DFT results

Within TM, SrBe₂PAs in I4mm is found to have a formation energy from the elements of -0.67 eV atom⁻¹. Within MACE-MPA-0 (machine-learned potential), hexagonal FeGe in P6/mmm (ε_biax = +3% in the (101̄0) plane) (remark: without LO-TO splitting) is found to have an ω_max(Γ) of 295 1/cm. In experiments on unstrained FeGe (cubic B20, P213), the highest zone-centre phonon is 290 cm⁻¹ (single crystal, far-infrared reflectivity). Within LDA, GaAl₂As₂Sb in I4̄m2 (under 6 GPa) is found to have a calculated energy band gap of 0.89 eV. Within PET-OMAD-S (machine-learned potential), rock salt MgSe (+1.2% strain applied along the [001] axis) is found to have an elastic strain energy of 0.971 meV atom⁻¹ and a σ (uniaxial, tension positive) of 1.249 GPa. WMo₂S₂Se₄ in Cm (-1.2% strain applied along the [010] axis) was studied in GFN1-xTB (tight binding), where its V/N equals 18.5 Å³ per atom. Within r2SCAN+rVV10, NaMoTl₂F₆ in Fm3̄m (+2% (111) biaxial strain, out-of-plane dimension fixed) is found to have a largest local magnetic moment (spin contribution) of 1.969 μ_B, an elastic strain energy of 4.407 meV atom⁻¹ and a mean in-plane stress (negative in compression) of 2.150 GPa. Within SCAN0, MgZnPbSnS₄ in P2/m (+2.4% strain applied along the [010] axis) is found to have a calculated energy band gap of 1.30 eV. RuCu₈ in I4/mmm (under 3 GPa) was studied in PBEsol (remark: without LO-TO splitting), where its ω_max(Γ) equals 248 1/cm. Ta₂NbWRu₂ in Cmmm was studied in r2SCAN, where its formation energy from the elements equals -0.31 eV atom⁻¹. BeZn₂S₃ in Imm2 (under 6 GPa) was studied in PBEsol, where its static εr equals 8.1. Within LDA, CsCa₂TaO₅ in Immm is found to have an electron effective mass of 0.88 m_e. half-Heusler TaIrGe was studied in HSE06, where its calculated smallest direct gap equals 2.499 eV.